DFT results

crystal & symmetry & functional & result & experiment \\
\hline
Eu4AmO(BO3)3 & Cm & HSE06 & calculated least direct gap 0.47 eV & - \\
Fr$_4$RhO$_5$ & I4, no. 79 & HSE06 & calculated least direct gap 2.11 eV & - \\
InS & Immm, no. 71 & HSE06 & calculated least direct gap 2.34 eV; calculated band gap with spin-orbit coupling 2.23 eV & InS (orthorhombic, Pnnm): smallest direct gap 2.58 eV (single crystal, 10 K, optical absorption); InS (β, orthorhombic, Pnnm): band gap 2.07 eV (indirect) \\
Ba$_3$CrZr$_2$O$_9$ & C2/m, no. 12 & HSE06 & calculated least direct gap 2.18 eV & - \\
K$_2$ZnPd$_2$O$_6$ & C2/m, no. 12 & HSE06 & calculated least direct gap 3.08 eV; calculated band gap with spin-orbit coupling 3.07 eV & - \\
Tl$_2$InTiBr$_6$ & P-1, no. 2 & HSE06 & calculated least direct gap 2.32 eV; calculated band gap with spin-orbit coupling 2.25 eV & - \\
PbSn$_3$Te$_4$ & Pm-3m, no. 221 & HSE06 & calculated least direct gap 0.21 eV; calculated band gap with spin-orbit coupling 0.00 eV & - \\
Sc$_2$Te$_2$S$_2$O$_{13}$ & P-1, no. 2 & HSE06 & calculated least direct gap 5.20 eV; calculated band gap with spin-orbit coupling 5.13 eV; calculated least direct gap with spin-orbit coupling 5.15 eV & - \\
C20H15OPS2 & P-1 & HSE06 & calculated least direct gap 2.93 eV; calculated band gap with spin-orbit coupling 2.93 eV & - \\
NaTlCa$_2$Br$_6$ & R3, no. 146 & HSE06 & calculated least direct gap 4.80 eV; calculated band gap with spin-orbit coupling 4.56 eV; calculated least direct gap with spin-orbit coupling 4.56 eV & - \\
Ba$_2$Ag$_2$F$_7$ & C2/m, no. 12 & HSE06 & calculated least direct gap 0.84 eV & - \\
wurtzite GaAs & - & HSE06 & calculated least direct gap 1.35 eV; calculated band gap with spin-orbit coupling 1.23 eV; calculated least direct gap with spin-orbit coupling 1.23 eV & GaAs (cubic, F-43m): band gap 1.4 eV (298 K); GaAs (phase not stated): band gap 1.4 eV (n+ layer, rounded value) \\